NbW4 intermetallic (C2/m, #12)
functional: r2SCAN meta-GGA
average volume per atom: 16 A^3/atom

perovskite KUO3
functional: r2SCAN meta-GGA
average volume per atom: 16 A^3/atom

La5B2N6 (C2/m, #12)
functional: r2SCAN meta-GGA
average volume per atom: 16 A^3/atom
observed: volume 15.60 Å³/atom (diffraction)

PbTe2 (I4/mcm)
functional: r2SCAN+rVV10
average volume per atom: 33 A^3/atom

lutetium germanide Lu3Ge4 (Cmcm, #63)
functional: r2SCAN meta-GGA
average volume per atom: 21 A^3/atom

BiCuPdSe3 (P212121)
functional: r2SCAN meta-GGA
average volume per atom: 23 A^3/atom
observed: volume 22.66 Å³/atom (diffraction)

Sc3Sb2Se (P-3m1, #164)
functional: r2SCAN meta-GGA
average volume per atom: 24 A^3/atom

SrCa4O5 (C2/m)
functional: HSE06 hybrid DFT
average volume per atom: 14 A^3/atom